{"compound": "rhombohedral B₅AlN₄P₂", "space_group": "No. 146", "method": "GFN1-xTB (tight binding)", "theoretical smallest direct gap [eV]": 1.524}
{"compound": "orthorhombic CaMgSn₂O₆", "space_group": "No. 31", "method": "HSE06+BSE", "refractive index at 589 nm with excitons": 2.028}
{"compound": "triclinic C₁₂H₁₀Cl₂CdN₂O₄", "space_group": "No. 2", "method": "r2SCAN+D3(BJ)", "volume [Å³/atom]": 10.9}
{"compound": "orthorhombic SnO₂", "space_group": "No. 40", "experiment": "SnO2 (cassiterite, P42/mnm): refractive index 1.9968 (at 589 nm, anisotropic crystal)", "method": "DFT (r2SCAN)", "onset of strong absorption (10 per μm) [eV]": 3.495, "reflectance at 589 nm [%]": 7.459, "refractive index at 589 nm": 1.752, "extinction coefficient at 589 nm": 0.000, "refractive index at 193 nm": 1.539}
{"compound": "triclinic C₁₄H₁₈Br₂At₂N₂", "space_group": "No. 2", "system": "uniaxial ε_[100] = +1.5%, ε⊥ = 0", "method": "DFT (r2SCAN)", "remark": "doubtful", "hole mass (harmonic mean over directions) [m_e]": 3.954}
{"compound": "Rh2Ni4In7Sn", "space_group": "Pm", "method": "hybrid DFT (HSE06)", "volume [Å³/atom]": 18.9}
{"compound": "Sc4BiTe3", "space_group": "Pmmm", "method": "MACE-MPA-0 (machine-learned potential)", "remark": "without LO-TO splitting", "top optical phonon [cm-1]": 195}
{"compound": "orthorhombic Cd₂FeHgTe₄", "space_group": "No. 25", "method": "hybrid DFT (HSE06)", "net moment [μB/atom]": 0.00}
{"compound": "orthorhombic PtCoNi₆", "space_group": "No. 25", "method": "MACE-MPA-0 (machine-learned potential)", "volume [Å³/atom]": 11.6}
{"compound": "AlB2-type HfB2", "space_group": "P6/mmm", "system": "+3% uniaxial strain along [0001]", "method": "AM05", "remark": "without LO-TO splitting", "top optical phonon [cm-1]": 860}
{"compound": "orthorhombic In₂Ga₂PAs₃", "space_group": "No. 35", "system": "P1 atomic arrangement with 67% mixed pairs", "method": "hybrid DFT (HSE06)", "lattice constant a [Å]": 8.269, "lattice constant b [Å]": 8.269, "lattice constant c [Å]": 5.823, "density [g/cm³]": 5.212, "mean distance to the nearest neighbour [Å]": 2.476}
{"compound": "trigonal Na₂SrSe₂", "space_group": "No. 164", "method": "DFT (r2SCAN)", "hole mass (harmonic mean over directions) [m_e]": 0.757}
{"compound": "La2RuScSe6", "space_group": "Fm-3m", "system": "at 1 GPa", "method": "MS2", "remark": "doubtful", "net moment [μB/atom]": 0.10}
{"compound": "tetragonal Pb₃Cd₃S₂Te₄", "space_group": "No. 99", "method": "PET-OMat-S (machine-learned potential)", "remark": "without LO-TO splitting", "top optical phonon [cm-1]": 252}
{"compound": "tetragonal CS₂", "space_group": "No. 136", "system": "at 6 GPa", "method": "rVV10", "lowest optical phonon at the zone centre (negative if imaginary) [cm⁻¹]": 96.75}
{"compound": "2H-WSe₂", "experiment": "WSe2 (1H monolayer, P63/mmc): hole mass 0.42 m_e (monolayer, doped, scanning SET compressibility)", "method": "rev-vdW-DF2", "hole mass (harmonic mean over directions) [m_e]": 0.897, "median energy of the optical transitions [eV]": 4.003}